Simulation summary

Compound, Space group, System, experimental value, Functional, Remark, Result
monoclinic InAu2Pd2, C2/m, -, -, r2SCAN meta-GGA, -, imaginary part of the dielectric constant due to interband transitions at 3 eV 8.6; imaginary part of the dielectric constant due to interband transitions at 5 eV 5.8
trigonal SnMg2F6, P-31m, -, -, r2SCAN meta-GGA, -, electric field gradient V_zz at F -3.87 ×10²¹ V/m²; electric field gradient asymmetry η at the fluorine nucleus 0.51
rhombohedral Sc4YLiS8, R3m, -, -, r2SCAN meta-GGA, -, effective mass of holes in the a–b plane 1.3 m₀; c-axis hole effective mass 2.7 m₀
La2PdAg, Amm2, -, -, r2SCAN meta-GGA, -, wavelength of the reflectance dip 430 nm; R at the reflectance dip 39 %
monoclinic Pd7Fe5, C2/m, -, -, r2SCAN meta-GGA, "metallic, and in good metals electrons carry most of the heat", Pugh's ratio B/G 3.19; longitudinal speed of sound 4.96 km s⁻¹; shear wave velocity 2.33 km s⁻¹; mean sound velocity v_m 2.63 km s⁻¹; Debye temp. 324 K; theoretical minimum κ_L 0.92 W/m·K
rhombohedral SnAg2Ba, R-3m, -, -, r2SCAN meta-GGA, -, bulk modulus B 42 GPa
triclinic Rb2SiTe3, P-1, -, -, r2SCAN+rVV10, -, electron occupation of the 4p subshell per rubidium atom 6.0; occupied Rb 4p band center relative to the valence band maximum -10.83 eV; electron occupation of the 3p subshell per silicon atom 2.5; electron occupation of the 5s subshell per tellurium atom 1.8; occupied Te 5s band center relative to the valence band maximum -10.07 eV; electron occupation of the 5p subshell per tellurium atom 4.7
HfCuGa2, P4/mmm, -, -, r2SCAN meta-GGA, -, elastic modulus c11 202 GPa; elastic modulus c12 95.1 GPa; elastic modulus c13 83.5 GPa; elastic modulus c33 225 GPa; elastic modulus c44 86.2 GPa; elastic modulus c66 78.8 GPa
cubic SnPd6Y12, Im-3, -, -, r2SCAN meta-GGA, -, mean atomic volume 26.1 Å³ per atom
monoclinic CuPt2Ca8, Cm, -, -, r2SCAN meta-GGA, -, average Bader volume of Ca 20.6 Å^3; average Bader volume of Pt 59.1 Å^3; average Bader volume of Cu 53.3 Å^3
orthorhombic CoNb2B2, Immm, -, -, r2SCAN meta-GGA, "metallic, and in good metals electrons carry most of the heat", Pugh's ratio B/G 1.43; longitudinal speed of sound 7.92 km s⁻¹; shear wave velocity 4.76 km s⁻¹; mean sound velocity v_m 5.27 km s⁻¹; Debye temp. 704 K; theoretical minimum κ_L 2.0 W/m·K
rhombohedral CdCN2, R-3m, -, -, r2SCAN shifted to the HSE06 gap, -, direct optical absorption onset E_onset at 1 μm⁻¹ 4.77 eV; calculated absorption onset relative to the band gap 1.14 eV; direct optical absorption onset E_onset at 10 μm⁻¹ 5.32 eV; 589 nm absorption coefficient due to k-conserving transitions 0.00 per μm; ideal solar cell efficiency for a 0.5 μm thick absorber with direct absorption only 0.0 %
orthorhombic CuPt4Mn3, Pmmm, -, -, r2SCAN meta-GGA, -, formation enthalpy -0.64 eV atom⁻¹
trigonal RuRhBaO6, P312, -, -, r2SCAN meta-GGA, -, elastic modulus c11 204 GPa; elastic modulus c12 122 GPa; elastic modulus c13 54.7 GPa; elastic modulus c33 97.4 GPa; elastic modulus c44 32.1 GPa; elastic modulus c15 14.6 GPa
orthorhombic Pt5Rh6Ni, Immm, -, -, r2SCAN meta-GGA, -, calculated VBM–CBM gap 0.00 eV
monoclinic ScMnY2S6, P21/c, -, -, r2SCAN meta-GGA, -, effective mass of electrons 2.70 m₀
monoclinic TaBiBa2O6, C2/m, -, -, r2SCAN meta-GGA, -, elastic modulus c44 28.5 GPa; elastic modulus c55 68.7 GPa; elastic modulus c66 30.4 GPa; elastic modulus c15 7.7 GPa; elastic modulus c25 -15.9 GPa; elastic modulus c35 -11.6 GPa
tetragonal PdK5O2I, P4/mmm, -, -, r2SCAN+rVV10, -, electron occupation of the 5p subshell per iodine atom 5.6; occupied I 5p band center relative to the valence band maximum -4.55 eV
trigonal CaAg2Cs3Br9, P-3m1, -, -, r2SCAN+rVV10, -, DOS(E_F) 0.27 per eV per atom
V3Fe2Ga2, R-3m, -, -, r2SCAN meta-GGA, -, DOS(E_F) 0.54 per eV per atom
huntite-type YFe3B4O12, R32, -, -, r2SCAN+U, -, energy offset ΔE to the next same-spin valence band 0.14 eV
NaCaPt2P2, Pmc21, -, -, r2SCAN meta-GGA, -, average Bader volume of Na 9.0 Å^3; average Bader volume of Ca 13.2 Å^3; average Bader volume of Pt 25.9 Å^3; average Bader volume of P 21.8 Å^3
orthorhombic Zn3Cs2Te4, Ibam, -, -, r2SCAN+rVV10, -, formation enthalpy -0.86 eV atom⁻¹
monoclinic OsHgCs2F6, C2/m, -, -, HSE06 hybrid DFT, -, "calculated smallest direct band-gap energy E_g,dir 2.30 eV"
orthorhombic TaCoSr4O8, Cmmm, -, -, r2SCAN+U, -, dE_g/dP 34.0 meV/GPa; calculated dE_g/d ln V -4.80 eV; calculated logarithmic volume derivative of the minimum direct bandgap -4.80 eV; K 141 GPa
Al2O3, C2/c, -, "Al2O3 (corundum (alpha), R-3c): optical gap = 8.8 eV (300 K, optical spectroscopy)", r2SCAN meta-GGA, -, "calculated smallest direct band-gap energy E_g,dir 5.43 eV"
tetragonal Ir3NiHf4, I4/mmm, -, -, r2SCAN meta-GGA, -, reflectance at a wavelength of 450 nm 36 %; reflectance at a wavelength of 550 nm 43 %; reflectance at a wavelength of 633 nm 51 %; reflectance at a wavelength of 650 nm 53 %
trigonal Sn2CoLa6S14, P3, -, -, HSE06 hybrid DFT, -, "calculated smallest direct band-gap energy E_g,dir 3.11 eV; bandgap calculated with spin–orbit coupling (SOC) 3.03 eV"
tetragonal Ir9RuFe2, P4/mmm, 99Ru Mössbauer effect, -, r2SCAN meta-GGA, -, Ru Mössbauer shift δ (w.r.t. Ru metal) -0.17 mm/s; Ru quadrupole interaction eQV_zz -0.06 mm/s; electric field gradient V_zz at Ru -0.74 ×10²¹ V/m²; electric field gradient asymmetry η at the ruthenium nucleus 0.52
orthorhombic InAu4Sr3, Immm, -, -, r2SCAN meta-GGA, -, electric field gradient V_zz at In 15.8 ×10²¹ V/m²; electric field gradient asymmetry η at the indium nucleus 0.14; In quadrupolar coupling constant C_Q (absolute value) 294 MHz; maximum indium nuclear quadrupole resonance (NQR) frequency 49.0 MHz
tetragonal PtIr3La2Sb4, P-4m2, 193Ir Mössbauer effect, -, r2SCAN meta-GGA, -, average Mössbauer isomer shift (IS) referenced to iridium metal -0.38 mm/s
orthorhombic Ir3Rh3Fe2, Pmmm, -, -, r2SCAN meta-GGA, -, maximum sphere-projected spin moment 3.28 μB